tetragonal scheelite BiVO4 | DFT-r2SCAN | a-axis lattice constant: 5.121 angstrom | unit-cell edge length c: 11.62 angstrom | volumetric mass density: 7.058 g/cm³ | mean nearest-neighbour distance: 1.841 angstrom | mean V–neighbor distance (4 nearest neighbors): 1.723 angstrom [experiment: a = 5.147, c = 11.722 Å (tetragonal scheelite type); BiVO4 (pucherite, Pbcn): density = 6.69 g/cm³]
CsRbMg2As2 (space group P4mm) | DFT-PBEsol (remark: doubtful) | mean clamped-ion dielectric constant: 7.253 | directionally averaged long-wavelength refractive index: 2.693
K2CaPbBr6 (space group R3, no. 146) | LC-ωPBE+SOC | average volume per atom: 36.7 Å3/atom
WZnAl2 (space group I-4m2, no. 119) | PET-OMat-S (machine-learned potential) | Voigt–Reuss–Hill shear modulus: 103.3 GPa | Young's modulus E in the Hill approximation: 249.7 GPa | elastic constant C11: 251.1 GPa | elastic constant C12: 110.6 GPa | elastic constant C13: 69.35 GPa | elastic constant C33: 284.4 GPa
WTi4C5 (space group I4/m, no. 87) | DFT (LDA) | near-Fermi-level density of states (DOS, window half-width ≈ 0.2 eV): 0.286 states/eV per atom
LaPd2B2C (space group I4/mmm) | r2SCAN+SOC | average volume per atom: 13.4 Å3/atom
GdAuZn2Ga (space group I-4m2, no. 119) | WC | net magnetic moment μ: 1.44 μB per atom
TaW6 (space group R-3m, no. 166) | MACE-MPA-0 (machine-learned potential) | ΔH_f: -0.06 eV/atom
Mg2YZn3 (space group P4/mmm, no. 123) | DFT-HSE06 | lowest optical phonon frequency at Γ (imaginary shown as negative): 89.66 cm-1
CoGe2 (space group Cmce, no. 64) | DFT-r2SCAN | a-axis lattice constant: 10.79 angstrom | b: 5.603 angstrom | unit-cell edge length c: 5.606 angstrom | volumetric mass density: 8.003 g/cm³ | mean nearest-neighbour distance: 2.447 angstrom | minimum distance from Ge to its nearest neighbors: 2.441 angstrom [experiment: CoGe2 (face-centered orthorhombic): density = 7.5 g/cm³]
BaHfIrAl (space group F-43m, no. 216) | PET-OMat-S (machine-learned potential) | ΔH_f: 0.17 eV/atom
BaS2 (space group Immm, no. 71) | LC-ωPBE | average volume per atom: 30.2 Å3/atom [experiment: BaS2 (C2/c): volume = 29.04 Å³/atom (diffraction)]